We ran DFT-PBEsol on MnRh2Ta [P4/mmm, no. 123] and found that its longitudinal speed of sound in a polycrystal is 5.500 km/s, its transverse speed of sound in a polycrystal is 3.026 km/s and its elastic Debye temperature is 417.7 K.
We ran DFT-PBEsol on Mo2NbNi3Ti6 [Cmmm, no. 65] (remark: doubtful: it relaxed to a cell whose proportions differ from the given one's by over 8%) and found that its longitudinal speed of sound in a polycrystal is 5.815 km/s, its transverse speed of sound in a polycrystal is 2.780 km/s and its elastic Debye temperature is 382.0 K.
When TiRh7 [Fm-3m] is calculated with SevenNet-l3i5 (machine-learned potential), the longitudinal speed of sound in a polycrystal is 5.742 km/s, the transverse speed of sound in a polycrystal is 2.805 km/s and the elastic Debye temperature is 386.6 K.
When MgZnCdSSe2 [Cc] is calculated with DFT-PBEsol, the longitudinal speed of sound in a polycrystal is 4.305 km/s, the transverse speed of sound in a polycrystal is 2.067 km/s and the elastic Debye temperature is 239.1 K.
We ran DFT-HSE06 on GdGaO3 [R3c] and found that its longitudinal speed of sound in a polycrystal is 5.615 km/s, its transverse speed of sound in a polycrystal is 3.132 km/s and its elastic Debye temperature is 462.9 K.
We ran DFT-PBEsol on InOSc3 [Pmmm, no. 47] and found that its longitudinal speed of sound in a polycrystal is 5.717 km/s, its transverse speed of sound in a polycrystal is 3.198 km/s and its elastic Debye temperature is 408.2 K.
We ran PET-OMAD-S (machine-learned potential) on RuTa2W [F-43m, no. 216] and found that its longitudinal speed of sound in a polycrystal is 4.774 km/s, its transverse speed of sound in a polycrystal is 2.468 km/s and its elastic Debye temperature is 327.0 K.
When HfCu4Pt [F-43m] is calculated with SevenNet-l3i5 (machine-learned potential), the longitudinal speed of sound in a polycrystal is 4.060 km/s, the transverse speed of sound in a polycrystal is 1.783 km/s and the elastic Debye temperature is 250.9 K.
When ordered In0.5Al0.5P0.5Sb0.5 [Pmc2_1, no. 26] is calculated with DFT-PBEsol, the longitudinal speed of sound in a polycrystal is 4.673 km/s, the transverse speed of sound in a polycrystal is 2.535 km/s and the elastic Debye temperature is 281.0 K.
We ran PET-OMAD-S (machine-learned potential) on InSnTi6 [Pm-3, no. 200] and found that its longitudinal speed of sound in a polycrystal is 4.989 km/s, its transverse speed of sound in a polycrystal is 2.364 km/s and its elastic Debye temperature is 306.1 K.
We ran DFT-r2SCAN on trinickel nitride [P-6m2, no. 187] and found that its longitudinal speed of sound in a polycrystal is 6.252 km/s, its transverse speed of sound in a polycrystal is 3.221 km/s and its elastic Debye temperature is 506.4 K.
When CrPtS2 [R-3m, no. 166] is calculated with DFT-PBEsol, the longitudinal speed of sound in a polycrystal is 5.239 km/s, the transverse speed of sound in a polycrystal is 2.857 km/s and the elastic Debye temperature is 389.9 K.
When AgCu5 [F-43m, no. 216] is calculated with MACE-MPA-0 (machine-learned potential), the longitudinal speed of sound in a polycrystal is 4.320 km/s, the transverse speed of sound in a polycrystal is 2.188 km/s and the elastic Debye temperature is 307.3 K.
We ran DFT-PBEsol on Ta4Nb2Mo5W [I4/mmm] and found that its longitudinal speed of sound in a polycrystal is 5.195 km/s, its transverse speed of sound in a polycrystal is 2.543 km/s and its elastic Debye temperature is 335.2 K.
When Sr6InGa2Si3 [C2] is calculated with DFT-PBEsol, the longitudinal speed of sound in a polycrystal is 4.311 km/s, the transverse speed of sound in a polycrystal is 2.606 km/s and the elastic Debye temperature is 278.2 K.
When RbSe2V [I-4m2, no. 119] is calculated with DFT-r2SCAN, the longitudinal speed of sound in a polycrystal is 3.562 km/s, the transverse speed of sound in a polycrystal is 1.925 km/s and the elastic Debye temperature is 209.2 K.
We ran PET-OMAD-S (machine-learned potential) on ordered In0.5Ga0.5N [Cm, no. 8] and found that its longitudinal speed of sound in a polycrystal is 6.096 km/s, its transverse speed of sound in a polycrystal is 3.270 km/s and its elastic Debye temperature is 458.1 K.
We ran DFT-PBEsol on KS2SeSn [P1, no. 1] and found that its longitudinal speed of sound in a polycrystal is 2.843 km/s, its transverse speed of sound in a polycrystal is 1.478 km/s and its elastic Debye temperature is 161.1 K.
We ran DFT-PBEsol on Ag3BiK3P [R3m, no. 160] and found that its longitudinal speed of sound in a polycrystal is 2.732 km/s, its transverse speed of sound in a polycrystal is 1.419 km/s and its elastic Debye temperature is 155.0 K.
When Ba4O3 [P-43m] is calculated with PET-OMat-S+D3(BJ) (machine-learned potential), the longitudinal speed of sound in a polycrystal is 3.212 km/s, the transverse speed of sound in a polycrystal is 1.590 km/s and the elastic Debye temperature is 167.6 K.
When NiSn2 [Fm-3m, no. 225] is calculated with DFT (LDA), the longitudinal speed of sound in a polycrystal is 4.227 km/s, the transverse speed of sound in a polycrystal is 2.072 km/s and the elastic Debye temperature is 258.6 K.
We ran DFT-PBEsol on AlB3SbAs3 [Pm] and found that its longitudinal speed of sound in a polycrystal is 6.505 km/s, its transverse speed of sound in a polycrystal is 3.986 km/s and its elastic Debye temperature is 511.9 K.
We ran DFT-PBEsol on HfTa2W3 [Cmmm, no. 65] and found that its longitudinal speed of sound in a polycrystal is 4.298 km/s, its transverse speed of sound in a polycrystal is 2.010 km/s and its elastic Debye temperature is 262.5 K.
We ran DFT-PBEsol on AgAl3AuSr [P6_3/mmc, no. 194] and found that its longitudinal speed of sound in a polycrystal is 4.679 km/s, its transverse speed of sound in a polycrystal is 2.661 km/s and its elastic Debye temperature is 326.5 K.
When NTaTi3 [Pm-3m, no. 221] is calculated with MACE-MPA-0 (machine-learned potential), the longitudinal speed of sound in a polycrystal is 5.674 km/s, the transverse speed of sound in a polycrystal is 2.780 km/s and the elastic Debye temperature is 380.3 K.
We ran PET-MAD-S 1.6 (machine-learned potential) on AuLiMgTi [F-43m, no. 216] and found that its longitudinal speed of sound in a polycrystal is 4.424 km/s, its transverse speed of sound in a polycrystal is 2.389 km/s and its elastic Debye temperature is 311.7 K.
We ran PET-OMat-S (machine-learned potential) on AuSbSn [P2_13, no. 198] and found that its longitudinal speed of sound in a polycrystal is 3.143 km/s, its transverse speed of sound in a polycrystal is 1.286 km/s and its elastic Debye temperature is 146.9 K.
We ran DFT-PBEsol on Ge3NiPd2Ti3 [Amm2, no. 38] and found that its longitudinal speed of sound in a polycrystal is 5.842 km/s, its transverse speed of sound in a polycrystal is 3.089 km/s and its elastic Debye temperature is 420.2 K.
We ran DFT-r2SCAN on Cd2MgTe6Zn3 [P1, no. 1] and found that its longitudinal speed of sound in a polycrystal is 3.590 km/s, its transverse speed of sound in a polycrystal is 1.861 km/s and its elastic Debye temperature is 196.3 K.
When B20 cobalt monosilicide is calculated with DFT-PBEsol, the longitudinal speed of sound in a polycrystal is 7.765 km/s, the transverse speed of sound in a polycrystal is 4.327 km/s and the elastic Debye temperature is 654.1 K. As measured, CoSi (P213) has a Debye temperature of 625 K (single crystal, from elastic constants, from measured low-temperature elastic constants).
We ran DFT-PBEsol on AlAs4Ga3In2Sb2 [Cm, no. 8] and found that its longitudinal speed of sound in a polycrystal is 4.253 km/s, its transverse speed of sound in a polycrystal is 2.360 km/s and its elastic Debye temperature is 262.4 K.
When cubic perovskite yttrium monoaluminate is calculated with SevenNet-l3i5 (machine-learned potential), the longitudinal speed of sound in a polycrystal is 8.285 km/s, the transverse speed of sound in a polycrystal is 4.819 km/s and the elastic Debye temperature is 731.9 K. In the lab, YAlO3 (perovskite structure, Pnma) shows a longitudinal speed of sound of 8.12 km/s (polycrystal) and a transverse speed of sound of 4.57 km/s (polycrystal).